Simulation summary

At the DD-RSH-CAM level, Li4TiS4 in I-42m shows a calculated band gap of 4.76 eV.
At the DD-r²SCANH with spin-orbit coupling level, Ba3Mo2O9 in R-3c shows a calculated band gap of 5.13 eV.
At the r²SCAN+rVV10 level, HgGeSe in P21/m shows a calculated band gap of 0.00 eV.
At the DD-RSH-CAM with spin-orbit coupling level, magnesium zirconium trioxide in R3c shows a calculated band gap of 7.91 eV.
According to HSE06, tantalum(V) oxide in C2 has a calculated band gap of 3.89 eV. When Ta2O5 (Amm2) is measured, the band gap is 4.0 eV (powder, diffuse reflectance).
At the G0W0 from HSE06 with spin-orbit coupling level, In3GaN4 in Cm (start: HSE06) shows a calculated band gap of 1.31 eV.
According to HSE06, Ba3OTe2 in P4/nmm has a calculated band gap of 2.50 eV.
According to DD-RSH-CAM with spin-orbit coupling, MgGa2SnN4 in I-42m has a calculated band gap of 2.74 eV.